First-principles data

Formula & Space group & Case & Method & Remark & Result & measured \\
\hline
GeSi$_{2}$ & Imm2, no. 44 & at 1 GPa & PET-OMAD-S (machine-learned potential) & without LO-TO splitting & ω$_{max}$(Γ) 483 1/cm & - \\
ordered In$_{0.25}$Ga$_{0.75}$Se$_{0.5}$S$_{0.5}$ & P3m1, no. 156 & at 6 GPa & PET-OMat-S+D3(BJ) (machine-learned potential) & - & volume per atom 21.4 A^3/atom & - \\
WRu & P4/mmm & - & PET-MAD-S 1.6 (machine-learned potential) & without LO-TO splitting & ω$_{max}$(Γ) 179 1/cm & - \\
Nb$_{2}$RuCu & P4/mmm, no. 123 & uniaxially strained by -2% along [001] & r2SCAN & - & density of states within about 0.2 eV of the Fermi energy 0.737 states/eV per atom; average Fermi velocity 3.091 10⁵ m/s; energy relative to the unstrained structure 1.792 meV per atom; uniaxial stress (tension positive) -1.752 GPa & - \\
ordered Hg$_{0.25}$Mg$_{0.75}$S$_{0.5}$Se$_{0.5}$ & Pmm2, no. 25 & - & r2SCAN & - & volume per atom 25.2 A^3/atom & - \\
ordered SrHf$_{0.5}$Zr$_{0.5}$O$_{3}$ & Fm$\bar{3}$m, no. 225 & - & MACE-MPA-0 (machine-learned potential) & - & volume per atom 14.5 A^3/atom & - \\
HfMoO$_{5}$ & Pm, no. 6 & - & PBE & doubtful & direction-averaged optical dielectric constant 6.178; directionally averaged long-wavelength refractive index 2.486 & - \\
AsGaSe$_{2}$Te & R3m, no. 160 & lattice parameters set to SbGaSe$_{2}$Te values & LDA & - & theoretical lowest direct band-gap energy E$_{dir}$ 0.393 eV & - \\
GaS & P$\bar{6}$m2, no. 187 & - & r2SCAN & doubtful: it includes the strain energy of another functional's geometry & E$_{form}$ -0.79 eV per atom & GaS (P63/mmc): formation enthalpy -209.2 kJ/mol (298.15 K) \\
SrPbO$_{3}$ & P3m1, no. 156 & - & PBEsol & - & theoretical band gap 0.00 eV & SrPbO3 (Pnma): band gap 1.76 eV (optical) \\
SnPt3Se8 & C2/m & -1% biaxial strain in the (100) plane & PBE+D3(BJ) & - & density of states within about 0.4 eV of the Fermi energy 0.213 states/eV per atom; energy relative to the unstrained structure 1.982 meV per atom; mean biaxial stress (tension positive) -1.526 GPa & - \\
TiNb2Mo5 & Cm & -2.4% biaxial strain in the (001) plane & r2SCAN & - & distance from Nb to its farthest first-shell neighbor 3.308 angstrom; out-of-plane strain normal to (001) 2.577 % & - \\
WC & Fm$\bar{3}$m, no. 225 & - & r2SCAN & - & bulk modulus B$_{0}$ 383 GPa & WC (P-6m2): bulk modulus 411.8 GPa (powder, synchrotron XRD in a diamond anvil cell to 50 GPa) \\
HgBe$_{3}$S$_{2}$Se$_{2}$ & Pmm2, no. 25 & (010) plane strained biaxially by -2% & r2SCAN & - & cell length a 3.578 angstrom; cell parameter along the b axis 3.737 angstrom; cell length c 10.70 angstrom; crystal density 5.222 g/cm³; average nearest-neighbor distance 2.198 angstrom; shortest Be–X distance (X in the first shell) 2.103 angstrom & - \\
L21 AuAgZn$_{2}$ & - & - & PBE & - & bulk modulus B$_{0}$ 107 GPa & - \\
Sn$_{2}$CTe$_{6}$ & C222, no. 21 & - & PBE & - & volume per atom 44.8 A^3/atom & - \\
LiDy$_{4}$MnCd$_{2}$ & R$\bar{3}$m, no. 166 & - & SevenNet-l3i5 (machine-learned potential) & - & minimum optical phonon frequency ω$_{min}$ at the Γ point (imaginary modes negative) 38.79 1/cm & - \\
TiNbGe$_{4}$ & F222, no. 22 & - & r2SCAN & - & cell length a 5.015 angstrom; cell parameter along the b axis 8.675 angstrom; cell length c 8.821 angstrom; crystal density 7.464 g/cm³; average nearest-neighbor distance 2.627 angstrom; shortest Ti–X distance (X in the first shell) 2.643 angstrom & - \\
InGaAlSb$_{3}$ & Imm2, no. 44 & (100) plane strained biaxially by +2% & vdW-DF-cx & - & energy relative to the unstrained structure 7.268 meV per atom; mean biaxial stress (tension positive) 1.800 GPa & - \\
TaNb3N4 & Pm & - & PBE & - & volume per atom 13.1 A^3/atom & - \\
MgAg2In & Fm-3m & -3% uniaxial strain along [111] & PBE+D3 & - & uniaxial stress (tension positive) -3.924 GPa & - \\
Bi$_{2}$RuAlO$_{6}$ & Fm$\bar{3}$m, no. 225 & at 8 GPa & LDA & doubtful & largest local magnetic moment (spin contribution) 0.001 μ_B & - \\
NaLa2FeO6 & R-3 & - & LAK & doubtful & harmonic mean of the directional hole effective masses 4.056 m0 & - \\
Co$_{3}$Pt$_{2}$Si$_{10}$ & I4/mmm, no. 139 & -1.5% (100) biaxial strain, out-of-plane dimension fixed & r2SCAN & - & density of states within about 0.4 eV of the Fermi energy 0.204 states/eV per atom; energy relative to the unstrained structure 8.715 meV per atom; mean biaxial stress (tension positive) -6.901 GPa & - \\
CrSiTe$_{3}$ & - & two-dimensional (2D) nanosheet & PBE & - & cell length a 6.828 angstrom; average nearest-neighbor distance 2.541 angstrom; thickness d from the bottommost to the topmost atom 3.451 angstrom; shortest Cr–X distance (X in the first shell) 2.781 angstrom; distance from Cr to its farthest first-shell neighbor 2.781 angstrom & - \\
K$_{3}$CoV$_{2}$O$_{8}$ & C2/m, no. 12 & - & r2SCAN & - & largest local magnetic moment (spin contribution) 3.050 μ_B & - \\
PbCdH4 & P4/mmm & - & r2SCAN & - & density of states within about 0.2 eV of the Fermi energy 0.079 states/eV per atom & - \\
Au$_{4}$CuAl$_{5}$ & P$\bar{6}$m2, no. 187 & - & LDA (VWN) & - & theoretical band gap 0.00 eV & - \\
ordered Hf$_{0.2}$Ti$_{0.8}$N & I4/m, no. 87 & uniaxially strained by +3% along [001] & r2SCAN & - & cell length a 6.773 angstrom; cell length c 4.444 angstrom; crystal density 7.167 g/cm³; average nearest-neighbor distance 2.101 angstrom; shortest Ti–X distance (X in the first shell) 2.087 angstrom; distance from Ti to its farthest first-shell neighbor 2.222 angstrom & - \\
Sr$_{2}$N & R$\bar{3}$m, no. 166 & lattice parameters set to Ca$_{2}$N values & PBE & - & density of states within about 0.2 eV of the Fermi energy 0.359 states/eV per atom; average Fermi velocity 4.167 10⁵ m/s; intraband plasma frequency ω$_{p}$ (isotropic average) 2.693 eV; intraband plasma energy for polarisation parallel to the basal plane 3.104 eV; intraband plasma energy for polarisation parallel to the c axis 1.574 eV; orientation-averaged ρλ product 29.85 10⁻¹⁶ Ω m² & - \\
MgZnSiGeO6 & R3 & +3% biaxial strain in the (0001) plane, other dimensions held & PBE & - & theoretical lowest direct band-gap energy E$_{dir}$ 2.928 eV & - \\
LiCs$_2$SbI$_6$ & Fm-3m & +0.75% biaxial strain in the (001) plane & SevenNet-0 (machine-learned potential) & - & volume per atom 45.2 A^3/atom & - \\